r²SCAN+U run on K4Fe2O5 (P21/c, #14) finished: volume per atom = 16.7 Å³ per atom
DFT-r2SCAN run on Ba2SnS3F2 (Pnma, #62) finished: volume per atom = 24.0 Å³ per atom [expt.: volume = 23.65 Å³/atom (diffraction)]
DFT-r2SCAN run on Sr2Pb2EuCu3O8 (P4/mmm, #123) finished: volume per atom = 14.4 Å³ per atom
r²SCAN+U run on Ca2NbVO6 (P21/c, #14) finished: volume per atom = 11.6 Å³ per atom
r²SCAN+rVV10 run on KLi2(OH)3 (P21/m, #11) finished: volume per atom = 9.2 Å³ per atom
DFT-r2SCAN run on LaO(O2) (Cmcm, #63) finished: volume per atom = 13.5 Å³ per atom
DFT-r2SCAN run on Ba2Cd(BO3)2 (C2/m, #12) finished: volume per atom = 13.6 Å³ per atom
DFT-r2SCAN run on magnesium molybdate (MgMoO4) (Cmcm, #63) finished: volume per atom = 13.1 Å³ per atom [expt.: MgMoO4 (C2/m): volume = 13.23 Å³/atom (293 K, diffraction)]
r²SCAN+U run on Na5MnO4 (Pmn21, #31) finished: volume per atom = 13.4 Å³ per atom
r²SCAN+U run on WO2 (Fm-3m) finished: volume per atom = 10.1 Å³ per atom [expt.: WO2 (P21/c): volume = 11.09 Å³/atom (diffraction)]
r²SCAN+U run on Sr2NbMoO6 (C2/m) finished: volume per atom = 13.1 Å³ per atom
r²SCAN+U run on Y2MoO5 (Pnma, #62) finished: volume per atom = 11.4 Å³ per atom
DFT-r2SCAN run on α-trizinc bis(orthophosphate) finished: volume per atom = 12.9 Å³ per atom [expt.: volume = 12.80 Å³/atom (diffraction)]
DFT-r2SCAN run on PaO2 (Fm-3m) finished: volume per atom = 13.4 Å³ per atom [expt.: volume = 13.90 Å³/atom (diffraction)]
DFT-r2SCAN run on Mn2AlCr3S8 (R-3m, #166) finished: volume per atom = 18.5 Å³ per atom
DFT-r2SCAN run on CaBiO(CO3)F (Pcca) finished: volume per atom = 12.2 Å³ per atom [expt.: volume = 12.21 Å³/atom (diffraction)]